Simulation summary

## Ni3Co3FePt (space group P4mm, #99)
AM05 results
DOS within ~0.2 eV of E_F: 1.016 states/eV per atom
spin polarization ratio near the Fermi energy: -60.16 %
highest spin moment of any atom: 2.701 Bohr magnetons

## WNbS3Se (space group Cm)
PBE+D3(BJ) results
mean atomic volume: 18.3 Å^3/atom

## GeSi9 (space group I-4m2)
DFT-PBEsol results
electron effective mass: 0.26 m_e

## FeTeSe (space group Pmn2_1, #31), under uniaxial strain of +1.5% in the [010] direction
PET-OMat-S (machine-learned potential) results
lowest zone-center optical phonon frequency (negative if imaginary): 112.7 1/cm

## ordered MoS0.5Se1.5 (space group P-6m2, #187), (0001) biaxial strain, ε_∥ = -1.5%, ε_⊥ = 0
DFT-PBEsol results
electron effective mass: 0.58 m_e

## Gd2SeP (space group R-3m, #166), ε_biax = +1% in the (0001) plane
PET-OMat-S (machine-learned potential) results
mean atomic volume: 24.6 Å^3/atom

## ordered CuCl0.2Br0.8 (space group I4/mmm, #139)
PBEsol+D3 results
remark: without LO-TO splitting
highest optical phonon frequency at Γ: 205 1/cm

## KNbO3 (space group Amm2), started as Amm2
AM05 results
remark: doubtful: it includes the strain energy of another functional's geometry
ΔE relative to R3m: 0.27 meV/atom

## Ga3As2Sb (space group Cm, #8), under uniaxial strain of -1.6% in the [001] direction
DFT-PBE results
longest Ga–X distance (X = first-shell neighbor): 2.645 Å
mean transverse normal strain: 0.391 %

## ordered BaZr0.5Ti0.5O3 (space group P4mm, #99), ε_biax = -1.2% in the (001) plane
DFT-PBE results
unit-cell edge length a: 4.102 Å
c-axis lattice parameter: 8.386 Å
D_calc: 5.999 g/cm^3
average nearest-neighbor distance ⟨d_NN⟩: 2.177 Å
shortest Zr–neighbor distance in the first coordination shell: 2.054 Å
longest Zr–X distance (X = first-shell neighbor): 2.338 Å

## TaSbO5 (space group Cmcm, #63)
DFT-PBE results
D_calc: 6.438 g/cm^3
average nearest-neighbor distance ⟨d_NN⟩: 1.938 Å
unit-cell edge length a: 3.896 Å
b-axis length: 13.14 Å
c-axis lattice parameter: 7.710 Å
mean distance between the antimony site and the 6 closest atoms: 2.002 Å

## anatase titania
DFT (LDA) results
lowest zone-center optical phonon frequency (negative if imaginary): 153.2 1/cm

## LuYO3 (space group P-3m1, #164), (0001) biaxial strain, ε_∥ = +1%, ε_⊥ = 0
HSE06@PBE results
theoretical bandgap energy: 6.02 eV

## Sc3BBi (space group Pm-3m, #221)
r2SCAN+rVV10 results
mean atomic volume: 20.4 Å^3/atom

## AlGa4In2Sb7 (space group Imm2, #44)
DFT-PBEsol results
D_calc: 5.417 g/cm^3
average nearest-neighbor distance ⟨d_NN⟩: 2.693 Å
unit-cell edge length a: 4.425 Å
b-axis length: 4.425 Å
c-axis lattice parameter: 43.46 Å
mean distance between the antimony site and the 4 closest atoms: 2.704 Å

## ordered BiSbS1.5Se1.5 (space group R3m, #160), at 1 gigapascals
PET-OMat-S+D3(BJ) (machine-learned potential) results
mean atomic volume: 25.4 Å^3/atom

## Mg5Zn2O7 (space group R-3m), -0.75% uniaxial strain along [11-20]
DFT-PBEsol results
c-axis lattice parameter: 51.22 Å
D_calc: 4.590 g/cm^3
average nearest-neighbor distance ⟨d_NN⟩: 2.099 Å
shortest Mg–neighbor distance in the first coordination shell: 2.089 Å
longest Mg–X distance (X = first-shell neighbor): 2.118 Å
mean transverse normal strain: 0.173 %

## cubic lead hafnate (space group Pm-3m, #221)
DFT-PBE results
lowest zone-center optical phonon frequency (negative if imaginary): -103.8 1/cm
ε_∞ (isotropic average): 6.564

## cubic barium chloride (space group Fm-3m, #225)
DFT-PBE results
G_VRH: 11.64 GPa
Hill-averaged Young's modulus: 30.81 GPa
elastic modulus C11: 50.75 GPa
elastic modulus C12: 18.29 GPa
elastic modulus C44: 9.30 GPa

## Ti2PbCaO6 (space group P4/mmm, #123), at 8 gigapascals
GW (G0W0 from PBE) results
theoretical bandgap energy: 3.12 eV

## stannite copper zinc tin sulfide
LDA+U results
mean atomic volume: 19.0 Å^3/atom
expt.: Cu2ZnSnS4 (I-4): volume = 20.02 Å³/atom (293 K, diffraction)

## B5P3As2 (space group R3m, #160), under uniaxial strain of +3% in the [0001] direction
DFT-PBEsol results
mean atomic volume: 12.7 Å^3/atom

## NbZrHf2O8 (space group P-4m2, #115), under uniaxial strain of -1.5% in the [110] direction
DFT-r2SCAN results
remark: doubtful: the average over energy may be far from the value at the Fermi level itself, and can even change the other way
DOS within ~0.4 eV of E_F: 0.259 states/eV per atom

## SiO2 (space group P6222)
GW (G0W0 from PBE) results
theoretical bandgap energy: 8.65 eV
expt.: SiO2 (hexagonal, P3121): band gap = 8.9 eV (direct)